Calculated properties

* LuCuHfS4 (P4122), (110) surface, another cut: r2SCAN meta-GGA surface energy 0.7 J/m²
* hexagonal MgO (P63/mmc, No. 194): HSE06 hybrid DFT formation energy -2.7 eV per atom; vs expt.: MgO (Fm-3m): formation enthalpy -603 kJ/mol (from combustion enthalpy of the element)
* La3AuN (Pnma): r2SCAN meta-GGA volume 26 Å³ per atom
* stannite Cu2CdSiTe4 (I-42m, No. 121), interstitial H atom (H_i): r2SCAN, against HSE06's band edges defect's donor level, below the conduction-band bottom 0.78 eV, defect's acceptor level, above the valence-band top 0.50 eV, defect's deepest level, from the nearer band edge 0.50 eV, formation energy of interstitial H⁺ at the valence-band top 1.29 eV
* NaN4 (I41/amd): r2SCAN+rVV10 density 1.87 g/cm³, energy above competing phases 33 meV/atom, cohesive energy 4.18 eV/atom, states at Fermi level 0.40 per eV per atom
* Sc2HfTiIr4 (Immm), (110) surface: r2SCAN meta-GGA adsorption energy of C by r2SCAN 1.95 eV, adsorption energy of O by r2SCAN -2.23 eV, adsorption energy of C less that of O by r2SCAN 4.18 eV
* Nd2CuGa3 (Imm2), (114) surface: DFT (PBEsol) surface energy 1.3 J/m²
* EuIn23As8Se23Br (Cm): r2SCAN+rVV10 (remark: the magnetic order is undecided) magnetic moment 0.1 μB per atom
* hexagonal Rb3Ta5O14 (P-62m, No. 189): the study of doping limits (r2SCAN, against HSE06's band edges) p-type doping limit above the valence-band top 1.74 eV, n-type doping limit below the conduction-band bottom 0.33 eV
* zircon-type ScVO4 (I41/amd): r2SCAN meta-GGA volume 12 Å³ per atom; vs expt.: volume 11.72 Å³/atom (diffraction)
* α-SnS: r2SCAN meta-GGA volume 26 Å³ per atom; vs expt.: volume 24.54 Å³/atom (diffraction)
* hexagonal GaMo3Te3 (P63/m, No. 176): r2SCAN meta-GGA volume 25 Å³ per atom
* hexagonal CdMo4S8 (P63/mmc, No. 194): r2SCAN meta-GGA magnetic moment 0.0 μB per atom
* monoclinic Sc2Ga4O9 (C2/m, No. 12): HSE06 hybrid DFT least vertical distance from the electrons' band to the next, near its edge, in HSE06, up to 5 eV 0.74 eV
* CuZnBeGaS4 (P2221): r2SCAN+rVV10 magnetic moment 0.0 μB per atom
* orthorhombic RuSi (Pnma, No. 62), (0 0 1) surface: DFT (PBEsol) work function 4.5 eV
* rhombohedral La5Ni3Ga2Si3BrF (R3m, No. 160): r2SCAN+rVV10 cohesive energy 5.12 eV/atom, states at Fermi level 0.597 per eV per atom
* tetragonal BeCoAlO4 (P4122, No. 91): r2SCAN meta-GGA magnetic moment 0.0 μB per atom
* Fe2Pd6B (Fm-3m): r2SCAN meta-GGA shear modulus 57 GPa, Young's modulus 154 GPa
* tetragonal ZnGe2P2 (I41/amd, No. 141), neutral vacancy on the Zn sublattice (V_Zn): r2SCAN meta-GGA change of the net moment by a vacancy 0.00 μB
* Mn4SiP3 (Pm): r2SCAN meta-GGA (remark: the magnetic order is undecided) largest atomic moment 2.45 μB, magnetisation 0.00 T, size of the spin polarisation at Fermi level 0.00 %, lead of parallel spins over the best other order -15 meV per magnetic atom
* Li2InBS4 (Pc): a calculation of effective masses (r2SCAN on HSE06's structure, without spin-orbit coupling) density-of-states mass of the electrons 0.80 mₑ, density-of-states mass of the holes 1.50 mₑ, mean hole mass 1.24 mₑ, electrons' least distance to the next band, among the states near their edge 0.22 eV, electron mass in the lightest direction 0.59 mₑ, electron mass in the heaviest direction 0.95 mₑ
* tetragonal NaLaTa2O7 (P4122, No. 91), (1 1 0) surface: r2SCAN meta-GGA surface energy 1.1 J/m²
* monoclinic Bi10Cu11Sb2S23 (Pm, No. 6): r2SCAN meta-GGA volume 23 Å³ per atom